tetragonal SrRu₂Pb₂ (I4/mmm, No. 139) was studied in PBEsol+DMFT, where its theoretical band gap equals 0.00 eV.
Ag2ZnSiS2Te2 (C2) was studied in HSE, where its theoretical band gap equals 1.66 eV.
Li2MgSiS4 (I-4) was studied in mBEEF, where its theoretical band gap equals 4.31 eV.
Within HSE, rhombohedral Y₃Ni₃Mg₂N₂ (R-3m, No. 166) is found to have a theoretical band gap of 0.00 eV.
Within r²SCAN, monoclinic SrTaCl₇ (P2₁/m, No. 11) is found to have a theoretical band gap of 2.57 eV.
Within rVV10, triclinic C₁₄H₁₂O₈S₄ (P-1, No. 2) (uniaxially strained by -0.5% along [001]) (remark: doubtful: the cell isn't fully relaxed) is found to have a theoretical band gap of 0.74 eV.
rhombohedral Cd₃Hg₂SSe₄ (R3m, No. 160) (uniaxially strained by -1% along [0001]) was studied in HSE, where its theoretical band gap equals 0.60 eV.
monoclinic Lu₂Si₂O₇ (C2/m, No. 12) was studied in HSE, where its theoretical band gap equals 6.51 eV. Experiment gives it an optical gap of 7.15 eV (10 K, exciton peak in synchrotron VUV luminescence excitation).